Simulation summary

| formula | symmetry | system | functional | remark | result | measured |
|---|---|---|---|---|---|---|
| LaYBi2(11-20) slab | R-3m, rhombohedral | 4.5 Å film | DFT (LDA) | - | calculated smallest valence-to-conduction band gap at the same k-point 0.855 eV | - |
| HfPd4Au4(110) slab | I4/mmm, tetragonal | 12.2 Å film | DFT-PBEsol | - | D(E) averaged from about 0.2 eV below to about 0.2 eV above EF 0.302 states/eV per atom | - |
| NaP3O8 | C2/m, monoclinic | - | DFT-PBEsol | - | calculated bandgap energy 4.51 eV | - |
| Sc7BCl12 | R-3, rhombohedral | Sc-site Hf (next to 6 Cl), 1 in 14 | r2SCAN+D3(BJ)-ATM | - | D(E) averaged from about 0.4 eV below to about 0.4 eV above EF 0.352 states/eV per atom | - |
| WNi4 | I4/m | Mo substituting for W, 16.7% Mo | HSEsol | - | D(E) averaged from about 0.4 eV below to about 0.4 eV above EF 0.539 states/eV per atom | - |
| SrRu2Ge2 | Fddd | - | DFT-HSE06 | - | D(E) averaged from about 0.2 eV below to about 0.2 eV above EF 0.159 states/eV per atom | - |
| TiPtAu | I4mm | (110) surface, 7.1 Å film | DFT-HSE06 | - | calculated bandgap energy 0.00 eV | - |
| Ca4CdHg3Ge4 | I-42m, tetragonal | - | PET-OMat-S (machine-learned potential) | - | E_form -0.39 eV/atom | - |
| ordered ZrIn0.5Al0.5 | I4/mmm, tetragonal | - | PET-OMat-S (machine-learned potential) | - | isotropic shear modulus μ (Hill approximation) 46.05 GPa; modulus of elasticity (Hill average) 119.1 GPa; elastic stiffness constant C11 127.6 GPa; elastic stiffness constant C12 76.37 GPa; elastic stiffness constant C13 79.28 GPa; elastic stiffness constant C33 139.9 GPa | - |
| PdTl2Br6 | Fm-3m | - | DFT-PBEsol | - | isotropic shear modulus μ (Hill approximation) 8.31 GPa; modulus of elasticity (Hill average) 22.09 GPa; elastic stiffness constant C11 28.76 GPa; elastic stiffness constant C12 17.96 GPa; elastic stiffness constant C44 11.09 GPa; highest zone-center phonon frequency of the computed cell 263.6 cm⁻¹ | - |
| MgTl2SiSe4 | I-42m, tetragonal | - | PET-MAD-S 1.6 (machine-learned potential) | - | elastic stiffness constant C44 7.07 GPa; ν (Hill average) 0.323; longitudinal wave velocity of the polycrystalline aggregate 2.667 km s⁻¹; aggregate shear-wave velocity VS 1.365 km s⁻¹; elastic-constant Debye temperature TD 151.7 K | - |
| La2CrNiO6 | R-3, rhombohedral | - | TASK | - | D(E) averaged from about 0.4 eV below to about 0.4 eV above EF 0.548 states/eV per atom; spin polarisation in the vicinity of the Fermi level 51.24 %; highest spin moment of any atom 2.492 μ_B | - |
| Ir4Ni(10-11) slab | R-3m, rhombohedral | 7.0 Å film | r2SCAN+rVV10 | - | E_vac − EF 5.27 eV | - |
| MgPtPdAg | Pmmm, orthorhombic | neutral Ag antisite on the Pt site, 32-atom cell, from the pure elements | DFT (LDA) | doubtful: it includes the strain energy of another functional's geometry | E_f 0.14 eV | - |
| LiTl2FeF6 | Fm-3m, cubic | neutral native F interstitial, 30-atom cell, from the pure elements | r2SCAN+rVV10 | doubtful: it includes the strain energy of another functional's geometry | E_f -0.18 eV | - |
| Sr2Bi3 | Pnna, orthorhombic | neutral Bi vacancy defect (10-fold site), 40-atom cell | DFT-r2SCAN | - | D(E) averaged from about 0.4 eV below to about 0.4 eV above EF 0.327 states/eV per atom | - |
| In2Sn(100) slab | C2/m, monoclinic | 10.0 Å film | DFT (LDA) | - | E_vac − EF 4.06 eV | - |
| Bi2Se2Te | R3m, rhombohedral | 2D sheet, 2 layers | r2SCAN+D4 | - | calculated bandgap energy 0.69 eV | bulk Bi2Se2Te (alloy, R-3m): band gap 0.25 eV (ARPES at 10-80 K) |
| BaLaAu2Zn2 | P-3m1, trigonal | Zn-site In, 1 in 8 | DFT-HSE06 | - | D(E) averaged from about 0.4 eV below to about 0.4 eV above EF 0.623 states/eV per atom | - |
| BaAu2InSn | I-4m2 | (100) surface, 6.9 Å film | TM | doubtful | D(E) averaged from about 0.2 eV below to about 0.2 eV above EF 0.637 states/eV per atom | - |
| Ba2CaTaO6 | C2/m | (010) surface, 5.9 Å film | DFT-r2SCAN | - | E_vac − EF 5.26 eV | - |
| InAlTe3(001) slab | P21/c, monoclinic | 11.1 Å film | r2SCAN+D4 | - | γ_surf 0.42 J/m² | - |
| FrLi2As | - | film, in (010) orientation,, about 14 Å thick (on the ordered crystal's own axes), with In for the outermost Li | HSEsol | - | calculated bandgap energy 1.01 eV | - |
| Ta3WC3(11-20) slab | R3m, rhombohedral | 4.6 Å film | DFT-HSE06 | - | calculated bandgap energy 0.00 eV | - |
| CdZn5Te6 | P3m1 | neutral Te vacancy (site 5 of 6), 36-atom cell | DFT-r2SCAN | - | average displacement of first-nearest-neighbor atoms away from the defect site -0.053 Å; max. displacement of host atoms 1.142 Å | - |
| Pb12S10TeSe | C2/m, monoclinic | - | r2SCAN+rVV10 | doubtful: it includes the strain energy of another functional's geometry | mixing enthalpy with respect to C2/m Pb6S5Te and C2/m Pb6S5Se 0.484 meV per atom | - |
| LaCuO3 | P21/c | - | DFT-HSE06 | - | calculated bandgap energy 2.75 eV | - |
| In4Sb3Se | I-42m | neutral Se vacancy, 32-atom cell | DFT (LDA) | - | D(E) averaged from about 0.4 eV below to about 0.4 eV above EF 0.177 states/eV per atom | - |
| Ba2VS4 | P21/m, monoclinic | vanadium-site Cr, 1 in 4 | DFT-r2SCAN | - | D(E) averaged from about 0.4 eV below to about 0.4 eV above EF 0.232 states/eV per atom; spin polarisation in the vicinity of the Fermi level 98.99 %; net magnetic moment of the simulation cell (spin only) 5 μ_B; highest spin moment of any atom 1.895 μ_B | - |
| Hf3ZrO | Pm-3m, cubic | O-site N, 12.5% N | BEEF-vdW | - | D(E) averaged from about 0.4 eV below to about 0.4 eV above EF 0.773 states/eV per atom | - |
| Nb2VSe4(010) slab | C2/m, monoclinic | 3.4 Å film | DFT-PBEsol | not the ground state | γ_surf 0.84 J/m² | - |
| CaZnSn | Pnma | (001) surface, 11.9 Å film | AM05 | doubtful: it includes the strain energy of another functional's geometry | γ_surf 1.06 J/m² | - |